{"compound": "fcc Hf", "method": "DFT (r2SCAN)", "V/N [Å3/atom]": 22, "experiment": "Hf (P63/mmc): volume 22.35 Å³/atom (diffraction)"}
{"compound": "Ca2PbOsO6", "space_group": "R3", "method": "DFT (r2SCAN)", "V/N [Å3/atom]": 14}
{"compound": "sodium cerium neptunium telluride Na4CeNp3Te8", "space_group": "R-3m", "method": "r2SCAN+rVV10", "V/N [Å3/atom]": 33}
{"compound": "cesium bismuth oxide Cs5BiO", "space_group": "Immm", "method": "r2SCAN+rVV10", "V/N [Å3/atom]": 43}
{"compound": "holmium bismuth bromide HoBiBr6", "space_group": "C2", "method": "r2SCAN+rVV10", "V/N [Å3/atom]": 35}
{"compound": "Ac4O4Se3", "space_group": "Amm2", "method": "DFT (r2SCAN)", "V/N [Å3/atom]": 23}
{"compound": "La4B2N5", "space_group": "C2/m", "method": "DFT (r2SCAN)", "V/N [Å3/atom]": 15}
{"compound": "Ac2PaNpN6", "space_group": "P21/c", "method": "DFT (r2SCAN)", "V/N [Å3/atom]": 16}
{"compound": "strontium lead fluoride Sr2PbF8", "space_group": "Cm", "method": "DFT (r2SCAN)", "V/N [Å3/atom]": 14}
{"compound": "Sc-Pt-Zn-In compound ScPtZnIn", "space_group": "F-43m", "method": "DFT (r2SCAN)", "V/N [Å3/atom]": 18}
{"compound": "sodium lanthanum sulfide NaLa5S8", "space_group": "I-4", "method": "DFT (r2SCAN)", "V/N [Å3/atom]": 24}
{"compound": "Na3U2NpS6", "space_group": "C2/m", "method": "DFT (r2SCAN)", "V/N [Å3/atom]": 24}
{"compound": "CsIBr4", "space_group": "C2/c", "method": "r2SCAN+rVV10", "V/N [Å3/atom]": 37}
{"compound": "thallium mercury indium bromide TlHg2InBr4", "space_group": "P1", "method": "r2SCAN+rVV10", "V/N [Å3/atom]": 33}
{"compound": "La-Mg-Zn compound LaMg5Zn2", "space_group": "Immm", "method": "DFT (r2SCAN)", "V/N [Å3/atom]": 23}
{"compound": "yttrium nickel silicide Y3Ni2Si2", "space_group": "Immm", "method": "DFT (r2SCAN)", "V/N [Å3/atom]": 20}
{"compound": "uranium americium oxide U2Am3O10", "space_group": "C2/m", "method": "r2SCAN+U", "V/N [Å3/atom]": 13}
{"compound": "Hf-Mo-Ru compound Hf3MoRu2", "space_group": "P4/mmm", "method": "DFT (r2SCAN)", "V/N [Å3/atom]": 17}
{"compound": "W-Fe-Al compound WFe5Al4", "space_group": "P4/mmm", "method": "DFT (r2SCAN)", "V/N [Å3/atom]": 13}
{"compound": "Ni2Ir", "space_group": "C2/m", "method": "DFT (r2SCAN)", "V/N [Å3/atom]": 12}
{"compound": "Ba-Sc-Pt compound BaSc2Pt9", "space_group": "R-3m", "method": "DFT (r2SCAN)", "V/N [Å3/atom]": 18}
{"compound": "Ti-Cr compound Ti5Cr7", "space_group": "P-3m1", "method": "DFT (r2SCAN)", "V/N [Å3/atom]": 14}
{"compound": "Pd6Cu3Sn", "space_group": "P21/m", "method": "DFT (r2SCAN)", "V/N [Å3/atom]": 14}
{"compound": "manganese cobalt carbide MnCo3C", "space_group": "Pm-3m", "method": "DFT (r2SCAN)", "V/N [Å3/atom]": 11}
{"compound": "Rb4Mo5O15(SeO3)2·2H2O", "space_group": "C2", "method": "DFT (r2SCAN)", "V/N [Å3/atom]": 15, "experiment": "volume 15.29 Å³/atom (293 K, diffraction)"}
{"compound": "Ni-Au-Ga compound Ni5AuGa4", "space_group": "P4/mmm", "method": "DFT (r2SCAN)", "V/N [Å3/atom]": 12}
{"compound": "Mg-Rh-In compound Mg3Rh3In2", "space_group": "Pmmm", "method": "DFT (r2SCAN)", "V/N [Å3/atom]": 17}
{"compound": "GdOs2CP", "space_group": "Cmcm", "method": "DFT (r2SCAN)", "V/N [Å3/atom]": 15}
{"compound": "Ti-Pd-Cu compound TiPd14Cu", "space_group": "P4/mmm", "method": "DFT (r2SCAN)", "V/N [Å3/atom]": 15}
{"compound": "Ba2TiSe5", "space_group": "P21/c", "method": "r2SCAN+rVV10", "V/N [Å3/atom]": 29}
{"compound": "ordered TiGa0.5Al2.5", "space_group": "Pbam", "method": "DFT (r2SCAN)", "V/N [Å3/atom]": 15}
{"compound": "francium copper sulfide FrCuS3", "space_group": "C2/c", "method": "r2SCAN+rVV10", "V/N [Å3/atom]": 25}